DFT results

According to MACE-MPA-0 (machine-learned potential), LaZrSbO6 [P312] has a volume of 14.9 A^3/atom.
According to SevenNet-l3i5 (machine-learned potential), Sc3As2S [Immm] has a volume of 19.8 A^3/atom.
At the r2SCAN level, CdMgHgZnS4 [C2] shows a volume of 23.3 A^3/atom.
At the r2SCAN level, CsRbCd2Sb2 [P4mm] shows a volume of 36.1 A^3/atom.
At the PET-OMat-S (machine-learned potential) level, RuCo2Al [Fm-3m] shows a volume of 12.5 A^3/atom.
According to r²SCAN+rVV10, TaTi5Fe2 [P-4m2] has a volume of 14.8 A^3/atom.
At the PET-OMat-S (machine-learned potential) level, Ti4Cu5Ag [Cmmm] shows a volume of 14.6 A^3/atom.
According to MACE-MPA-0 (machine-learned potential), MoPt6Pd [P4/mmm] has a volume of 15.6 A^3/atom.
At the optB88-vdW level, AuClF [C2/c] shows a volume of 20.1 A^3/atom.
At the BEEF-vdW level, Zr3CN [Imm2] shows a volume of 15.3 A^3/atom.
According to PET-OMat-S (machine-learned potential), BaSnRhGe2 [Fmm2] has a volume of 23.6 A^3/atom.
At the r2SCAN level, Cs4AgAuBi2 [C2/m] shows a volume of 44.4 A^3/atom.
At the r²SCAN+D4 level, AgCu2In4 [Fmm2] shows a volume of 19.4 A^3/atom.
At the MACE-MPA-0 (machine-learned potential) level, Mn3Fe [P63/mmc] shows a volume of 10.6 A^3/atom.
According to r2SCAN, LaCrS3 [Pnma] has a volume of 19.9 A^3/atom.
At the PET-OMat-S (machine-learned potential) level, rock-salt CdS [Fm-3m] shows a volume of 20.8 A^3/atom. As measured, CdS (F-43m) has a volume of 24.81 Å³/atom (diffraction).
According to MACE-MPA-0 (machine-learned potential), CdCu2O3 [P2/m] has a volume of 12.1 A^3/atom.
At the MACE-MPA-0 (machine-learned potential) level, Y8Co3CuS4 [Cm] shows a volume of 21.2 A^3/atom.
At the PBEsol level, NiBiSe [P213] shows a volume of 19.4 A^3/atom.
At the r2SCAN level, double perovskite MgLa2PtO6 shows a volume of 12.5 A^3/atom.
At the PET-OMAD-S (machine-learned potential) level, LiSn3BiTe5 [R3m] shows a volume of 30.1 A^3/atom.
At the SevenNet-l3i5 (machine-learned potential) level, wurtzite CdO shows a volume of 17.1 A^3/atom. As measured, CdO (Fm-3m) has a volume of 12.95 Å³/atom (diffraction).
At the LDA level, CuSn4 [P4/nbm] shows a volume of 23.0 A^3/atom.
At the PBEsol level, Hf3ZrC2N2 [C2/m] shows a volume of 12.0 A^3/atom.